trigonal Al2YSc3N6 (P-3m1, #164)
functional: r2SCAN meta-GGA
remark: without LO-TO splitting
highest optical phonon frequency at Γ: 721 cm⁻¹

Pd2CuSn4 (R-3m), +1.6% biaxial strain in the (10-10) plane
functional: r2SCAN meta-GGA
remark: without LO-TO splitting
highest optical phonon frequency at Γ: 199 cm⁻¹

Ca4NBiTe (Cmcm)
functional: PET-OMat-S (machine-learned potential)
remark: without LO-TO splitting
highest optical phonon frequency at Γ: 426 cm⁻¹

Mg2HgZnTe4 (P3m1)
functional: PET-OMat-S (machine-learned potential)
remark: without LO-TO splitting
highest optical phonon frequency at Γ: 268 cm⁻¹

rhombohedral Li2RbAs (R-3m, #166)
functional: DFT (PBEsol)
remark: without LO-TO splitting
highest optical phonon frequency at Γ: 433 cm⁻¹

antiperovskite Sc3InN (Pm-3m), -3% uniaxial strain along [111], other dimensions held
functional: PET-MAD-S 1.6 (machine-learned potential)
remark: without LO-TO splitting
highest optical phonon frequency at Γ: 479 cm⁻¹

tetragonal Ti2SrC2 (I4/mmm, #139), keeping the SrMn2C2 lattice
functional: HISS
remark: without LO-TO splitting
highest optical phonon frequency at Γ: 704 cm⁻¹

tetragonal ReW2Ta2 (I4mm, #107)
functional: r2SCAN meta-GGA
remark: without LO-TO splitting
highest optical phonon frequency at Γ: 215 cm⁻¹

Heusler SnPd2Lu, applied [001]–[110] shear of +1.5%
functional: r2SCAN meta-GGA
remark: without LO-TO splitting
highest optical phonon frequency at Γ: 141 cm⁻¹

rhombohedral Sn2ZnNiO6 (R3, #146)
functional: SevenNet-l3i5 (machine-learned potential)
remark: without LO-TO splitting
highest optical phonon frequency at Γ: 577 cm⁻¹

monoclinic HgSn2O2Cl2 (C2/m, #12)
functional: r2SCAN+rVV10
remark: without LO-TO splitting
highest optical phonon frequency at Γ: 502 cm⁻¹

monoclinic CsHF (C2/m, #12), uniaxial ε_[100] = +1.5%, ε⊥ = 0
functional: DFT (PBEsol)
remark: without LO-TO splitting
highest optical phonon frequency at Γ: 4004 cm⁻¹

tetragonal NiLaO2 (P4/mmm, #123), biaxially strained by -3% in the (100) plane, cell otherwise fixed
functional: DFT (PBEsol)
remark: without LO-TO splitting
highest optical phonon frequency at Γ: 653 cm⁻¹

orthorhombic CaSr2BaO4 (Cmmm, #65), under biaxial strain of -0.8% in the (001) plane
functional: DFT (PBEsol)
remark: without LO-TO splitting
highest optical phonon frequency at Γ: 432 cm⁻¹

CuBr3 (R-3m), on the lattice of AgBr3
functional: HSE06 hybrid DFT
remark: without LO-TO splitting
highest optical phonon frequency at Γ: 164 cm⁻¹

tetragonal ZnBaAsF (P4/nmm, #129)
functional: PET-OMAD-S (machine-learned potential)
remark: without LO-TO splitting
highest optical phonon frequency at Γ: 263 cm⁻¹

orthorhombic InCd2LiSe2S2 (Fmm2, #42)
functional: DFT (PBEsol)
remark: without LO-TO splitting
highest optical phonon frequency at Γ: 352 cm⁻¹

tetragonal In2Pd (I4/mcm, #140), under biaxial strain of -0.8% in the (100) plane
functional: MACE-MPA-0 (machine-learned potential)
remark: without LO-TO splitting
highest optical phonon frequency at Γ: 183 cm⁻¹

tetragonal Al2Ag2La (I4/mmm, #139)
functional: DFT (PBEsol)
remark: without LO-TO splitting
highest optical phonon frequency at Γ: 344 cm⁻¹

ZrS3 (P21/m), +3% uniaxial strain along [010], other dimensions held
functional: GFN1-xTB (tight binding)
remark: doubtful: it relaxed to a cell whose proportions differ from the given one's by over 8%; without LO-TO splitting
highest optical phonon frequency at Γ: 477 cm⁻¹
expt.: unstrained ZrS3 (P21/m): highest zone-centre phonon 530 cm⁻¹ (Raman)

monoclinic SbGa3N3As (Cm, #8)
functional: DFT (PBEsol)
remark: without LO-TO splitting
highest optical phonon frequency at Γ: 591 cm⁻¹

trigonal NiCrSe2 (P-31m, #162)
functional: PET-OMat-S (machine-learned potential)
remark: not the ground state; without LO-TO splitting
highest optical phonon frequency at Γ: 213 cm⁻¹

trigonal Pt2TiSe4Te2 (P-3m1, #164), under uniaxial strain of -2% in the [11-20] direction
functional: r2SCAN+D3(BJ)
remark: without LO-TO splitting
highest optical phonon frequency at Γ: 284 cm⁻¹

rhombohedral Al2HgSe2 (R-3m, #166)
functional: DFT (PBEsol)
remark: doubtful: it relaxed to a cell whose proportions differ from the given one's by over 8%; without LO-TO splitting
highest optical phonon frequency at Γ: 455 cm⁻¹

rhombohedral PbCaLi2Br6 (R3, #146)
functional: r2SCAN meta-GGA
remark: without LO-TO splitting
highest optical phonon frequency at Γ: 236 cm⁻¹

rhombohedral CsClF6 (R-3, #148)
functional: DFT (PBEsol)
remark: without LO-TO splitting
highest optical phonon frequency at Γ: 588 cm⁻¹

Zr2AuAg (P4/mmm)
functional: PET-OMat-S (machine-learned potential)
remark: without LO-TO splitting
highest optical phonon frequency at Γ: 151 cm⁻¹

tetragonal In3P2Sb (I-4m2, #119), at 2 GPa
functional: DFT (PBEsol)
remark: without LO-TO splitting
highest optical phonon frequency at Γ: 311 cm⁻¹
expt.: In3P2Sb (alloy, F-43m): highest zone-centre phonon 295 cm⁻¹ (film, room-temperature Raman scattering)

orthorhombic Co3Ba2S5 (Cmmm, #65)
functional: DFT (PBEsol)
remark: not the ground state; doubtful: it relaxed to a cell whose proportions differ from the given one's by over 8%; without LO-TO splitting
highest optical phonon frequency at Γ: 427 cm⁻¹

tetragonal PdNi3Fe2 (P4/mmm, #123)
functional: DFT (PBEsol)
remark: without LO-TO splitting
highest optical phonon frequency at Γ: 295 cm⁻¹

monoclinic ZrHfS2Se2 (Cm, #8), under uniaxial strain of +2% in the [010] direction
functional: rVV10
remark: without LO-TO splitting
highest optical phonon frequency at Γ: 287 cm⁻¹

HgBeZn2S2Se2 (P2), +4.5% shear strain between [001] and [010]
functional: HSE06 hybrid DFT
remark: without LO-TO splitting
highest optical phonon frequency at Γ: 481 cm⁻¹